First-principles data

1. barium ruthenium oxide Ba₃Ru₂O₉ (space group R3̄c, rhombohedral), bands: r2scan, kelvin: 600: r2SCAN+DMFT on the frontier bands at 600 K, paramagnetic PM-phase bandgap E_g with the frontier bands treated in DMFT 1.9 eV, single-axis long-lived local moment of the paramagnetic phase with the frontier bands treated in DMFT 2 μ_B
2. lanthanum scandium oxide LaSc₂O₄ (space group Cmcm, orthorhombic): r2SCAN+rVV10 average volume per atom 12.6 A^3/atom
3. lithium manganese titanium oxide Li₄Mn₃Ti₅O₁₆ (space group Pm, monoclinic): r2SCAN+U modulus of rigidity 60 GPa, E 154 GPa
4. Fe6CoGe (space group R-3m), (11-20) surface, slab: large: BEEF-vdW, on RPBE's structures energy of adsorption E_ad of oxygen at the BEEF-vdW level -0.79 eV
5. tin tantalum oxide Sn₂Ta₂O₇ (space group Cmc2₁, orthorhombic): HSE average volume per atom 13.9 A^3/atom [measured: Sn2Ta2O7 (Fd-3m): volume 13.08 Å³/atom (diffraction)]
6. indium iridium sulfide In₃₂IrS₃₁ (space group Cm, monoclinic): r²SCAN formation energy -0.65 eV/atom
7. Li-Bi compound LiBi (space group P4/mmm, tetragonal): r2SCAN+rVV10 average energy of a set of vacancies 0.50 eV
8. epsilon-NbN (space group P63/mmc): r²SCAN modulus of rigidity 61 GPa, E 170 GPa [measured: NbN (hexagonal epsilon-NbN, P63/mmc): shear modulus 200.5 GPa (ceramic, 300 K, ultrasonic interferometry); NbN (hexagonal): Young's modulus 480 GPa]
9. lithium osmium oxide Li₃OsO₄ (space group Cmmm, orthorhombic): r²SCAN magnetic moment 0.00 μB per atom
10. cobalt antimonate (space group P4₂/mnm, tetragonal): r²SCAN calculated electronic band gap 0.11 eV [measured: optical gap 1.82 eV (powder, UV-visible spectroscopy)]
11. NbCoB2 (space group Pnma), (102) surface: r²SCAN WF 3.71 eV
12. barium monoferrite (space group Cmc2₁, orthorhombic): HSE calculated electronic band gap 4.69 eV